First-principles data

LDA gives diantimony pentasulfide (space group C2/c) a bulk modulus of 37 GPa.
HSE06 gives Pd3Si2 (space group R-3m) a computed band gap of 0.00 eV.
AFQMC predicts that zinc-blende AlAs (space group F-43m) has a volume of 22.9 Å³/atom. Experimentally, it has a volume of 22.67 Å³/atom (diffraction).
r²SCAN gives Cd2NaCsSb2 (space group P-3m1) a lowest optical phonon at the zone centre (negative if imaginary) of 44.28 cm⁻¹.